First-principles data

MnFe2Ni3 (space group Pmmm); DFT-PBEsol; D(E) averaged from about 0.2 eV below to about 0.2 eV above E_F 1.085 states/eV per atom; spin polarization ratio near the Fermi energy 28.87 %; largest local magnetic moment (spin contribution) 2.412 μ_B
Ru5Cu2Al3 (space group P2/m), at 10 GPa; DFT-PBE; D(E) averaged from about 0.2 eV below to about 0.2 eV above E_F 0.983 states/eV per atom
beta-TiBr3 (space group P6_3/mcm), (0001)-plane biaxial strain: +3.6%; PBE+D3(BJ) (remark: doubtful); D(E) averaged from about 0.2 eV below to about 0.2 eV above E_F 0.638 states/eV per atom; spin polarization ratio near the Fermi energy 64.17 %
W2Si3Ge (space group Amm2); rSCAN; D(E) averaged from about 0.2 eV below to about 0.2 eV above E_F 0.084 states/eV per atom
FeCo2NiB2 (space group Cm), +3.6% shear, axes [010] and [100]; DFT-r2SCAN; D(E) averaged from about 0.2 eV below to about 0.2 eV above E_F 0.675 states/eV per atom; spin polarization ratio near the Fermi energy -66.37 %; largest local magnetic moment (spin contribution) 2.455 μ_B
Ta2NbRu3 (space group P4/mmm), +0.75% shear, axes [100] and [001]; revPBE; D(E) averaged from about 0.2 eV below to about 0.2 eV above E_F 0.741 states/eV per atom
C15 YIr2; DFT-PBE; D(E) averaged from about 0.2 eV below to about 0.2 eV above E_F 0.596 states/eV per atom
HfNbO4 (space group I-4m2); DFT-PBEsol; D(E) averaged from about 0.2 eV below to about 0.2 eV above E_F 0.742 states/eV per atom
Ga2Al3As4Bi (space group R3m); DFT-r2SCAN; D(E) averaged from about 0.2 eV below to about 0.2 eV above E_F 0.027 states/eV per atom
L12 Fe3Ga, -1.5% [001] uniaxial strain; WC; D(E) averaged from about 0.2 eV below to about 0.2 eV above E_F 0.547 states/eV per atom; mean magnitude of the group velocity on the Fermi surface 2.644 10⁵ m/s; spin polarization ratio near the Fermi energy -2.49 %; largest local magnetic moment (spin contribution) 2.335 μ_B [expt.: unstrained Fe3Ga (Fm-3m): ordered moment = 2.5 μB (for Fe)]
Fe2Co (space group R32), (0001)-plane biaxial strain: -2.25%; DFT (LDA); D(E) averaged from about 0.2 eV below to about 0.2 eV above E_F 1.361 states/eV per atom
CoCuO4 (space group Amm2); TPSS; D(E) averaged from about 0.2 eV below to about 0.2 eV above E_F 0.695 states/eV per atom
NbP (space group Pnma), (100)-plane biaxial strain: +1.2%; WC; D(E) averaged from about 0.2 eV below to about 0.2 eV above E_F 0.389 states/eV per atom
AgCu2Al (space group F-43m); DFT-PBE; D(E) averaged from about 0.2 eV below to about 0.2 eV above E_F 0.276 states/eV per atom; mean magnitude of the group velocity on the Fermi surface 12.14 10⁵ m/s
ZrTaNb2N4 (space group R-3m); DFT (LDA); D(E) averaged from about 0.2 eV below to about 0.2 eV above E_F 0.394 states/eV per atom
Li6CuZn (space group P-6m2); r²SCAN+D3(BJ); D(E) averaged from about 0.2 eV below to about 0.2 eV above E_F 0.373 states/eV per atom